Computed values

alpha-rhombohedral B, (11-20) biaxial strain, ε = +0.8% by GLLB-SC → hole eff. mass (directional harmonic avg.) 0.284 m0 [lab value: unstrained B (β-rhombohedral, R-3m): hole mass = 1.8 m_e]
Nb3Ni4 in I4/mmm, -0.75% biaxial strain in the (110) plane by SOGGA → electronic DOS in a window of about ±0.2 eV centered on the Fermi energy 0.689 states/eV per atom
ZrPtSn2S8 in C2/m, no. 12 by TM → hole eff. mass (directional harmonic avg.) 0.960 m0
epsilon-FeSi in P2_13, no. 198, +1.5% axial strain in the [110] direction by r2SCAN meta-GGA → E(ε) − E(0) 2.957 meV/atom, uniaxial tensile stress (negative in compression) 5.962 GPa
Zr3Ni2Cu in P4/mmm by DFT (PBEsol) → heat of formation -0.29 eV/atom
Mg5Pt6Al in Immm, no. 71 by DFT (PBEsol) → theoretical band-gap energy 0.00 eV
Ba2ErNbO6 in Fm-3m, no. 225 by DFT (PBEsol) → length of lattice vector a 8.385 Å, crystal density 7.108 g/cc, average nearest-neighbor distance ⟨d_NN⟩ 2.205 Å [lab value: a = 8.419 Å (experimental value quoted from Saines)]
Sr2PtNiO6 in R-3, no. 148 by PBEsol+DMFT → largest long-lived d-shell local moment in the paramagnetic state 0.276 μB, max. d-shell μ_inst 1.292 μB
NbSe2Cl2, two-dimensional (2D) nanosheet by r2SCAN meta-GGA → electron effective mass m* 1.37 m0
Au2CoSn in F-43m, no. 216 by MACE-MPA-0 (machine-learned potential) → cell volume per atom 17.3 Å^3/atom
MgMnO2 in P2_1/m, no. 11 by DFT (PBEsol) (remark: doubtful) → hole eff. mass (directional harmonic avg.) 5.764 m0
Cd4SSe3 in C2/m, no. 12 by r2SCAN meta-GGA (remark: doubtful: the gap is so narrow that the bands may be crossed or inverted) → theoretical lowest direct bandgap 0.151 eV
SrCoSn2Ge in I4mm, no. 107 by PBEsol+DMFT → theoretical band-gap energy 0.00 eV
Fe6Mn3PdNi2 in P4/mmm, no. 123 by DFT (PBEsol) (remark: doubtful) → heat of formation 0.02 eV/atom
Cs2AgSiBr5Cl in I4mm, no. 107 by r2SCAN meta-GGA → electronic DOS in a window of about ±0.2 eV centered on the Fermi energy 0.135 states/eV per atom, Voigt–Reuss–Hill shear modulus 12.63 GPa, E_VRH 32.58 GPa, second-order elastic constant C11 45.90 GPa, second-order elastic constant C12 21.85 GPa, second-order elastic constant C13 17.22 GPa
PtAg in Pm-3m by r2SCAN meta-GGA → electronic DOS in a window of about ±0.2 eV centered on the Fermi energy 1.096 states/eV per atom, Fermi-surface average of v_F 3.265 10⁵ m/s
HfMnAu6 in C2/m, no. 12, +1.2% axial strain in the [010] direction by DFT (PBEsol) → electronic DOS in a window of about ±0.2 eV centered on the Fermi energy 0.411 states/eV per atom, spin polarization around the Fermi energy -13.22 %, maximum local spin moment 4.113 μB, E(ε) − E(0) 0.574 meV/atom, uniaxial tensile stress (negative in compression) 0.878 GPa
zinc-blende SiGe by DFT (PBEsol) → theoretical band-gap energy 0.46 eV [lab value: Si0.5Ge0.5 (alloy, amorphous): optical gap = 1.45 eV (film, hydrogenated a-Si,Ge:H, about 50 at.% Ge, glow discharge, Tauc plot)]
Ru3Co2 in I4/mmm, no. 139 by DFT-LDA → electronic DOS in a window of about ±0.2 eV centered on the Fermi energy 1.277 states/eV per atom, spin polarization around the Fermi energy -8.72 %, maximum local spin moment 0.981 μB, MCA energy (positive for easy-axis anisotropy) -0.027 meV/atom, K_u -0.366 MJ/m³, m_L (most magnetic element) 0.041 μB
La2Ni4InSi3 in P-4m2, no. 115, -3% axial strain in the [100] direction by r2SCAN meta-GGA → length of lattice vector c 10.05 Å, crystal density 6.991 g/cc, average nearest-neighbor distance ⟨d_NN⟩ 2.533 Å, smallest first-neighbour distance of lanthanum 3.101 Å, distance from La to its farthest first-shell neighbor 3.592 Å, mean strain normal to the load axis 1.013 %
Li2HfF6 in P-31m, no. 162 by vdW-DF3-opt2 → cell volume per atom 11.0 Å^3/atom [lab value: volume = 11.06 Å³/atom (293 K, diffraction)]
SiSSe in Pmm2, no. 25 by r²SCAN+D3(BJ) → crystal density 3.379 g/cc, average nearest-neighbor distance ⟨d_NN⟩ 2.201 Å, length of lattice vector a 3.405 Å, lattice constant b 3.507 Å, length of lattice vector c 5.724 Å, avg. NN distance at the Si site (4 neighbors) 2.221 Å [lab value: SiSSe (phase not stated): density = 2.67 g/cm³ (orthorhombic, shock-synthesised, X-ray density)]
Ga5Al2N7 in Imm2, Imm2 order with 43% unlike pairs by PET-OMAD-S (machine-learned potential) → relative energy vs. the Imm2 ordering with 29% heteroatomic pairs -1.631 meV/atom
Ti5CoSi2 in P-4m2, no. 115 by optB86b-vdW → electronic DOS in a window of about ±0.2 eV centered on the Fermi energy 1.299 states/eV per atom